Simulation summary

At the HSE06 level, HfSn4O6 in P-421c shows a theoretical VBM–CBM gap of 3.14 eV. According to a hydrogen-like model (on r2SCAN's band mass), an interstitial H atom in Al3YC3 in #194 (remark: a hydrogen-like estimate) has a donor level below the CBM of 0.00 eV and an energy separation between the deepest defect level and the nearest band edge of 0.00 eV. According to r2SCAN+D4, the (0001) surface plane of Ta2Sb3S4 in #164 has an E_surf of 0.18 J/m2. According to r2SCAN, the (0001) surface plane of Al7CuZr4 in #166 has an E_surf of 1.75 J/m2. At the r2SCAN+rVV10 level, AcO in #160 (remark: the magnetic order is undecided) shows a largest atomic magnetic moment of 0.06 μB, a magnetisation μ0M of 0.02 T and a magnitude of the spin polarization at the Fermi level of 8 %. At the r2SCAN level, the (0001) surface plane of CoFe3Sc2 in #194 shows an E_surf of 2.19 J/m2. According to r2SCAN, AuLiO2 in #12 has a theoretical VBM–CBM gap of 1.64 eV. At the HSE06 level, Cu2SiS3 in #144 shows a theoretical min. direct gap of 2.25 eV. When Cu2SiS3 (Cc) is measured, the band gap is 2.56 eV (powder). At the r2SCAN level, Cr5B3 in #140 shows a mass per unit volume of 6.73 g/cm3, an energy above the lowest-energy combination of other phases of 39 meV atom⁻¹, an energy of cohesion of 4.78 eV atom⁻¹ and a D(EF) of 0.70 per eV per atom. At the r2SCAN level, Rh2PtGe3 in Pnma shows a theoretical VBM–CBM gap of 0.00 eV. According to r2SCAN+rVV10, TaKSe2 in #194 has a volume per atom of 22.3 A^3/atom. At the HSE06 level, MgBi2O6 in #162 shows a theoretical min. direct gap of 1.87 eV and a theoretical band-gap energy (incl. SOC) of 1.91 eV. When MgBi2O6 (P42/mnm) is measured, the band gap is 1.8 eV (approximate, n-type conducting) and the optical gap is 1.61 eV (diffuse reflectance). According to r2SCAN+rVV10, VLi2F6 in #148 (remark: the magnetic order is undecided) has a largest atomic magnetic moment of 0.75 μB, a magnetisation μ0M of 0.12 T and a FM stabilisation energy against the most favourable competing order of 0.0 meV per magnetic atom. At the r2SCAN+rVV10 level, Tm2BaSe4 in #62 shows a formation energy from the elements of -2.31 eV atom⁻¹. According to the study of adsorption in HSE06+D4 (starting from r2SCAN+rVV10's structures), the (011) surface plane of PtGe2Si3As2 in #2 (slab: large) has a ΔE_ads(CO) at the HSE06-D4 level of -1.10 eV. According to r2SCAN+U, TaTi3FeO10 in #12 has a shear elastic modulus of 59 GPa and a modulus of elasticity of 160 GPa.